DFT results

[HSE06] Al4NP2As [Pm, monoclinic]: volume = 17.9 Å³/atom
[LDA] Ba2RuSnO6 [P4/mmm]: volume = 13.0 Å³/atom
[r²SCAN+SOC] PdHf2Sb3 [P-4m2, tetragonal]: volume = 22.1 Å³/atom
[PBEsol] Zn3PtCuMg [Amm2, orthorhombic]: volume = 15.2 Å³/atom
[PBEsol] MoCr2Nb2Ta [Cmmm, orthorhombic]: volume = 15.1 Å³/atom
[r²SCAN+D3(BJ)-ATM] NaGeCl3 [R3c]: volume = 28.6 Å³/atom
[PBEsol] α-AgGaO2 [R-3m], at 5 GPa: volume = 11.6 Å³/atom [experiment: AgGaO2 (Pna21) at ambient pressure: volume 13.59 Å³/atom (293 K, diffraction)]
[WC] WV2Si6 [C222, orthorhombic]: volume = 12.9 Å³/atom